Calculated properties

Task: estimate the GGA-PBEsol result for Ba2Pd6GeAs [R-3m] (remark: without LO-TO splitting).
Answer: top optical phonon 295 cm-1

Q: What does EAM (force field) give for WPt7 [I4/mmm] (remark: without LO-TO splitting)?
A: The top optical phonon is 157 cm-1.

Q: What does PET-OMat-S (machine-learned potential) give for Pd2CuGa [P4/mmm] ((001) in-plane biaxial strain of +0.8%) (remark: without LO-TO splitting)?
A: The top optical phonon is 212 cm-1.

Q: What does PET-OMat-S (machine-learned potential) give for RhCo6 [C2/m] (remark: without LO-TO splitting)?
A: The top optical phonon is 255 cm-1.

Q: What does GGA-PBEsol give for PbSrPBr [R3m] (remark: without LO-TO splitting)?
A: The top optical phonon is 256 cm-1.

Task: estimate the GGA-PBEsol result for HgGeTe [Pmn21] (remark: without LO-TO splitting).
Answer: top optical phonon 155 cm-1

Task: estimate the GGA-PBEsol result for Ca3Ag3AsP2 [P-6] (remark: without LO-TO splitting).
Answer: top optical phonon 260 cm-1

Task: estimate the GGA-PBEsol result for Al3N2As [I-4m2] ((001) in-plane biaxial strain of -0.75%) (remark: without LO-TO splitting).
Answer: top optical phonon 602 cm-1

Q: What does GGA-PBEsol give for TiW2Al2 [P4/mbm] (remark: without LO-TO splitting)?
A: The top optical phonon is 516 cm-1.

Q: What does GGA-PBEsol give for Fe8Co4SnGe3 [P-43m] (remark: without LO-TO splitting)?
A: The top optical phonon is 310 cm-1.

Q: What does r²SCAN+D3(BJ) give for AgReO4 [I41cd] (remark: without LO-TO splitting)?
A: The top optical phonon is 984 cm-1.
In the lab, AgReO4 (I41/a) shows a highest zone-centre phonon of 943 cm⁻¹ (powder, Raman).

Q: What does MACE-MPA-0 (machine-learned potential) give for Ca2HfGeO6 [I4/m] (remark: without LO-TO splitting)?
A: The top optical phonon is 787 cm-1.

Q: What does HSE06+D3(BJ) give for C2H5N7O4 [P21/c] (at 1.5 GPa) (remark: without LO-TO splitting)?
A: The top optical phonon is 3466 cm-1.

Q: What does PET-OMat-S (machine-learned potential) give for Ta4ReWTiMn [Pmm2] (remark: without LO-TO splitting)?
A: The top optical phonon is 252 cm-1.

Task: estimate the SevenNet-l3i5 (machine-learned potential) result for ZrTaNbSb [I4/mmm] (remark: without LO-TO splitting).
Answer: top optical phonon 175 cm-1

Q: What does r²SCAN+D3(BJ) give for C4H3BrN2 [P21/c] (remark: without LO-TO splitting)?
A: The top optical phonon is 3169 cm-1.

Task: estimate the GGA-PBEsol result for CsRbZnFeH6 [P3m1] (remark: without LO-TO splitting).
Answer: top optical phonon 1698 cm-1

Q: What does GGA-PBEsol give for VNi3Se4 [P-42m] (remark: without LO-TO splitting)?
A: The top optical phonon is 337 cm-1.

Task: estimate the GGA-PBEsol result for V2Pd3Pt3 [Pmmm] (remark: without LO-TO splitting).
Answer: top optical phonon 230 cm-1

Task: estimate the SevenNet-l3i5 (machine-learned potential) result for In2BNAs2 [Imm2] (remark: without LO-TO splitting).
Answer: top optical phonon 835 cm-1

Task: estimate the LDA result for NpAs [Fm-3m] (remark: without LO-TO splitting).
Answer: top optical phonon 200 cm-1

Q: What does MACE-MPA-0 (machine-learned potential) give for CoIn4Ni8 [C2/m] (remark: without LO-TO splitting)?
A: The top optical phonon is 219 cm-1.

Task: estimate the PET-MAD-S 1.6 (machine-learned potential) result for Ba7Sc3N2 [I4/mmm] (remark: without LO-TO splitting).
Answer: top optical phonon 411 cm-1

Q: What does GGA-PBEsol give for Sc2Co2Al [Immm] (remark: without LO-TO splitting)?
A: The top optical phonon is 364 cm-1.

Q: What does MACE-MPA-0 (machine-learned potential) give for PtAgCu2 [P2/m] (remark: without LO-TO splitting)?
A: The top optical phonon is 218 cm-1.

Task: estimate the HSE result for Nb3Ag [Pm-3n] (remark: without LO-TO splitting).
Answer: top optical phonon 194 cm-1

Q: What does HSE give for La2PdNiPb2 [P-6m2] (remark: without LO-TO splitting)?
A: The top optical phonon is 156 cm-1.

Task: estimate the HSE result for tetragonal CaTiO3 (-1.5% [110] uniaxial strain) (remark: without LO-TO splitting).
Answer: top optical phonon 870 cm-1

Task: estimate the SevenNet-l3i5 (machine-learned potential) result for BaAl2Ti2O8 [P-3] (remark: without LO-TO splitting).
Answer: top optical phonon 966 cm-1

Q: What does PET-OMat-S (machine-learned potential) give for Ag3CuAl4 [Pmmm] (remark: without LO-TO splitting)?
A: The top optical phonon is 288 cm-1.

Q: What does MACE-MPA-0 (machine-learned potential) give for PtNi2Si6 [I4/mmm] (remark: without LO-TO splitting)?
A: The top optical phonon is 320 cm-1.

Q: What does PET-OMAD-S+D3(BJ) (machine-learned potential) give for XeF4 [I4/m] (4 GPa) (remark: without LO-TO splitting)?
A: The top optical phonon is 529 cm-1.